compound & symmetry & case & method & remark & volume [A^3/atom] & experimental value \\
\hline
C$_{5}$FeS$_{5}$ & C2/c & - & rVV10 & - & 22 & - \\
monoclinic Tl2RuCl2Br4 & C2/m, no. 12 & - & r2SCAN & - & 29 & - \\
ZrSnPtS$_{6}$ & P3m1 & +1% biaxial strain in the (0001) plane & rev-vdW-DF2 & - & 21 & - \\
InGaMgO4 & R3m & +1.6% biaxial strain in the (0001) plane & optB88-vdW & - & 12 & - \\
Ti$_{2}$CSi MAX phase & - & - & vdW-DF-cx & - & 13 & - \\
Pt$_{7}$Cu & Fm$\bar{3}$m & +1% uniaxial strain along [111] & MEAM (force field) & - & 15 & unstrained Pt7Cu (Fm-3m): volume = 14.77 Å³/atom (diffraction) \\
Cd$_{2}$Zn$_{2}$SSe$_{3}$ & P3m1 & - & Stillinger-Weber (force field) & - & 24 & - \\
SC16 GaAs & Pa-3 & - & N12 & - & 21 & GaAs (F-43m): volume = 22.59 Å³/atom (diffraction) \\
Ti$_{5}$Zn$_{2}$ & C2/m & - & PBEsol & - & 16 & - \\
Zr$_{3}$Co$_{3}$Zn$_{2}$Hg & Amm2 & Amm2 order with 33% unlike pairs & MACE-MPA-0 (machine-learned potential) & - & 16 & - \\
ZrTi$_{6}$Sn$_{4}$ & R$\bar{3}$m & +2% biaxial strain in the (0001) plane & PET-MAD-S 1.6 (machine-learned potential) & - & 20 & - \\
K$_{2}$AlF$_{6}$ & P$\bar{3}$m1 & at 15 GPa & WC & - & 11 & - \\
FeCo$_{8}$ & I4/mmm & +2% uniaxial strain along [100] & PBEsol & - & 11 & - \\
Co$_{3}$As & Pm$\bar{3}$n & - & SevenNet-0 (machine-learned potential) & - & 12 & - \\
rock-salt CdS & - & +2.4% biaxial strain in the (111) plane & r2SCAN & - & 21 & unstrained CdS (F-43m): volume = 24.81 Å³/atom (diffraction) \\
CdH$_{12}$TeO$_{9}$ & R3 & at 1.5 GPa & HSE06 & - & 9 & - \\
In$_{2}$MoO$_{6}$ & I$\bar{4}$2m & - & r2SCAN & - & 13 & - \\
W$_{2}$N$_{3}$I$_{3}$ & Pm & - & rVV10 & - & 24 & - \\
Zr$_{4}$C$_{3}$O & R$\bar{3}$m & - & r2SCAN & - & 13 & - \\
HfRh2Cu & P4/mmm & - & PBEsol & - & 14 & - \\
CaPdSnGe & R3m & - & PET-MAD-S 1.6 (machine-learned potential) & - & 24 & - \\
SrRh$_{2}$S$_{6}$ & P$\bar{3}$1m & - & r2SCAN-L & - & 20 & - \\
Pd4Ni3Ga & I4/mmm & - & PBEsol & - & 13 & - \\
AgScInAl & Pmmm & -0.75% uniaxial strain along [010] & MACE-MPA-0 (machine-learned potential) & - & 20 & - \\
CO$_{2}$ & P4$_{2}$/mnm & - & rVV10 & doubtful: two programs disagree under rVV10 & 14 & CO2 (Pa-3): volume = 14.82 Å³/atom (150 K, diffraction) \\
FeMn$_{3}$Ni$_{3}$ & R3m & +1.6% uniaxial strain along [0001] & MEAM (force field) & - & 12 & - \\
Hf$_{2}$Ti$_{2}$Mn$_{3}$Ir & Pmmm & +0.8% biaxial strain in the (100) plane & MACE-MPA-0 (machine-learned potential) & - & 15 & - \\
CoGaGe & Pnma & - & MACE-MPA-0 (machine-learned potential) & - & 15 & - \\
Cr$_{6}$CSe$_{2}$ & C2/m & - & PBEsol & - & 12 & - \\
Cu3Se2 & R32 & - & HSE06 & - & 17 & Cu3Se2 (P-421m): volume = 17.54 Å³/atom (diffraction) \\
C$_{14}$H$_{8}$Fe$_{2}$N$_{6}$O$_{4}$S$_{4}$ & P$\bar{1}$ & at 2 GPa & rVV10 & - & 11 & C14H8Fe2N6O4S4 (P-1) at ambient pressure: volume = 12.81 Å³/atom (273 K, diffraction) \\
SrLaLiSTe$_{2}$ & Cmcm & - & PET-OMAD-S (machine-learned potential) & - & 28 & - \\